DFT results

C$_7$GeSi$_6$ (R3m), under uniaxial strain of +1% in the [11$\bar{2}$0] direction by PET-OMAD-S (machine-learned potential) => V/N 11 Å^3/atom
MoNb (Cmm2) by LAK => theoretical VBM–CBM gap 0.0 eV
β-copper(I) tetraiodomercurate(II), (100) biaxial strain, ε = +2.4% by DFT (PBEsol) => V/N 32 Å^3/atom; vs measured: unstrained Cu2HgI4 (I-42m): volume 32.45 Å³/atom (diffraction)
Ta2W2Se5Te3 (P3m1) by rev-vdW-DF2 => a-axis length 3.461 Å, unit-cell parameter c 26.69 Å, theoretical density 9.042 g/cc, mean nearest-neighbour distance 2.627 Å, minimum first-shell coordination distance d$_{min}$ of Se 2.568 Å, first-shell Se bond distance (max.) 2.609 Å
Cu3Au-type Cu$_3$Pd, Pm-3m starting model by DFT-LDA (remark: doubtful) => mean Fermi speed 6.610 10⁵ m/s
Al$_3$AsP$_2$ (P3m1), under uniaxial strain of -0.75% in the [0001] direction by DFT-LDA => strain energy per atom 0.540 meV per atom, uniaxial tensile stress (negative in compression) -1.110 GPa
In2GaAlO6 (P-6m2), +2.4% uniaxial deformation along [0001], cell otherwise fixed by DFT (PBEsol) => strain energy per atom 5.334 meV per atom, uniaxial tensile stress (negative in compression) 6.670 GPa
β-AuTi$_3$, under biaxial strain of +1.6% in the (001) plane, other dimensions fixed by DFT (PBEsol) => lowest optical phonon frequency at Γ (imaginary shown as negative) 101.7 cm-1
Cd$_3$Mn$_2$Te$_5$ (R$\bar{3}$m) by MACE-MPA-0 (machine-learned potential) (remark: not the ground state) => polycrystalline shear modulus in the Voigt-Reuss-Hill approximation 13.35 GPa, VRH-averaged elastic modulus E 36.36 GPa, elastic tensor component C$_{11}$ 67.66 GPa, elastic tensor component C$_{12}$ 32.22 GPa, elastic tensor component C$_{13}$ 31.77 GPa, elastic tensor component C$_{33}$ 68.73 GPa
AlAuS$_3$ (Cc) by DFT (PBEsol) (remark: doubtful: the gap is so narrow that the bands may be crossed or inverted) => theoretical VBM–CBM gap 0.1 eV
Al3As2Sb (Imm2), +2% biaxial strain in the (001) plane, other dimensions held by DFT (PBEsol) (remark: doubtful) => mean high-frequency relative permittivity 10.96
ordered Ga$_{0.5}$Al$_{0.5}$Sb (Cm) by r2SCAN meta-GGA => a-axis length 14.44 Å, b 4.361 Å, unit-cell parameter c 12.31 Å, theoretical density 4.833 g/cc, mean nearest-neighbour distance 2.663 Å
Co$_2$Fe$_3$Ni (Cmmm), under uniaxial strain of -0.5% in the [010] direction by DFT (PBE) => electronic DOS in a window of about ±0.2 eV centered on the Fermi energy 0.967 states/eV per atom, spin polarisation near the Fermi level -72.31 %, highest spin moment of any atom 2.734 μB, strain energy per atom -0.027 meV per atom, uniaxial tensile stress (negative in compression) -0.445 GPa
Zn2SeTe (P3m1), -3.6% uniaxial strain along [0001], other dimensions held by GLLB-SC => average electron effective mass 0.14 m_0
La$_2$O$_6$W (I$\bar{4}$2m) by DFT (PBEsol) (remark: doubtful) => orientationally averaged effective hole mass (harmonic average) 2.165 m_0
Cu2CeSiGe (#107), (100)-plane biaxial strain: +1.6% by DFT (PBEsol) (remark: doubtful) => electronic DOS in a window of about ±0.2 eV centered on the Fermi energy 1.137 states/eV per atom, spin polarisation near the Fermi level 57.46 %, strain energy per atom 6.431 meV per atom
FHg$_2$I (I4mm) by rev-vdW-DF2 => V/N 30 Å^3/atom
MoS$_4$Se$_2$W$_2$, two-dimensional crystal, both in-plane lattice constants changed by -3% by DFT (PBEsol) (remark: doubtful) => ionization potential (IP) 5.8 eV
C14 Mn$_2$Ta, (0001) biaxial strain, ε = -1.6% by CHGNet 0.3.0 (machine-learned potential) => lowest optical phonon frequency at Γ (imaginary shown as negative) 30.47 cm-1
NbV (Cmmm) by MACE-MPA-0 (machine-learned potential) => V/N 16 Å^3/atom
TiSiO$_4$ (titanium orthosilicate) (P$\bar{3}$m1) by DFT (PBEsol) => average electron effective mass 1.21 m_0
HfS$_3$TeW (P3m1) by DFT-LDA => electronic DOS in a window of about ±0.2 eV centered on the Fermi energy 0.571 states/eV per atom
AsGe$_2$Sn (Pmm2) by DFT (PBEsol) => V/N 21 Å^3/atom
CGeLi$_4$O$_6$ (C2) by DFT (PBEsol) => orientationally averaged effective hole mass (harmonic average) 2.212 m_0
HfSi$_2$Ta (P4/mmm) by DFT (PBEsol) => electronic DOS in a window of about ±0.2 eV centered on the Fermi energy 0.526 states/eV per atom, mean Fermi speed 4.854 10⁵ m/s, polycrystalline shear modulus in the Voigt-Reuss-Hill approximation 59.66 GPa, VRH-averaged elastic modulus E 157.8 GPa, elastic tensor component C$_{11}$ 225.6 GPa, elastic tensor component C$_{12}$ 176.2 GPa
Bi2MnAlO6 (No. 123) by DFT (PBE) (remark: doubtful) => electronic density of states at the Fermi level N(E$_F$) 0.221 states/eV per atom, highest spin moment of any atom 2.751 μB
ZrGeSi2O8 (C2/m), +0.8% biaxial strain in the (001) plane by DFT-LDA => theoretical minimum direct energy gap 2.834 eV
GaIn$_3$Se$_3$Te (P3m1) by PET-OMat-S+D3(BJ) (machine-learned potential) => V/N 29 Å^3/atom
CuPt-type GaAs$_{0.5}$Sb$_{0.5}$, under uniaxial strain of -1% in the [0001] direction by PBEsol+D3 => electronic DOS in a window of about ±0.2 eV centered on the Fermi energy 0.025 states/eV per atom
wurtzite indium nitride, under uniaxial strain of +0.8% in the [0001] direction by HSEsol => theoretical minimum direct energy gap 0.644 eV; vs measured: unstrained InN (wurtzite, P63mc): band gap 0.67 eV (300 K)
ordered Sn$_{0.5}$Ge$_{0.5}$Te$_2$ (Cmc2$_1$) by DFT-LDA => V/N 30 Å^3/atom
CGeSZn (Pmm2) by DFT (PBEsol) => lowest optical phonon frequency at Γ (imaginary shown as negative) 129.6 cm-1